Formula & Space group & expt. & Method & Remark & Result \\
\hline
monoclinic La$_{2}$PdH$_{3}$O$_{2}$ & C2/m, #12 & - & HSE06 & - & calculated minimum direct band gap 0.66 eV \\
monoclinic Eu$_{2}$Ge$_{2}$O$_{7}$ & C2/m, #12 & - & r2SCAN & - & calculated minimum direct band gap 0.76 eV \\
tetragonal BiZnO$_{2}$I & P4mm, #99 & - & HSE06 & - & calculated minimum direct band gap 3.34 eV \\
trigonal Ti$_{3}$SBr$_{7}$ & P3m1, #156 & - & r2SCAN+rVV10 & - & calculated minimum direct band gap 0.90 eV \\
orthorhombic Cd$_{2}$SeS$_{2}$I$_{2}$ & Amm2, #38 & - & HSE06 & - & calculated minimum direct band gap 2.20 eV; density 3.97 g/cm3 \\
rhombohedral NaTmO$_{2}$ & R$\bar{3}$m, #166 & - & HSE06 & 4f levels left out & calculated minimum direct band gap 6.09 eV \\
Li2BeP4O12 & P-4 & - & HSE06 & - & calculated minimum direct band gap 7.83 eV; density 2.54 g/cm3; decomposition energy (negative if stable) 53 meV/atom \\
monoclinic CaSbS$_{2}$Br & C2/m, #12 & - & HSE06 & - & calculated minimum direct band gap 2.46 eV \\
triclinic Co$_{3}$Fe$_{2}$F$_{15}$ & P1, #1 & - & r2SCAN+U & - & calculated minimum direct band gap 2.55 eV \\
HoAlS3 & R32 & - & HSE06 & 4f levels left out & calculated minimum direct band gap 2.91 eV \\
monoclinic Ag$_{2}$TeSe$_{2}$S & P2$_{1}$/c, #14 & - & HSEsol & - & calculated minimum direct band gap 1.28 eV; calculated SOC-corrected band gap 1.21 eV; density 6.21 g/cm3; decomposition energy (negative if stable) 37 meV/atom \\
tetragonal Tl$_{2}$MgF$_{4}$ & I4/mmm, #139 & - & HSE06 & - & calculated minimum direct band gap 4.69 eV \\
orthorhombic K$_{4}$Ta$_{6}$O$_{17}$ & Amm2, #38 & - & r2SCAN & - & calculated minimum direct band gap 2.73 eV \\
orthorhombic ZnSnN2 & Pna21 & - & HSE06 & - & calculated minimum direct band gap 1.34 eV \\
monoclinic PdSeS & P2$_{1}$/c, #14 & PdSeS (alloy, Pbca): band gap 0.65 eV & HSE06 & - & calculated minimum direct band gap 1.64 eV \\
ScSiTe3 & R-3 & - & HSE06 & - & calculated minimum direct band gap 1.76 eV \\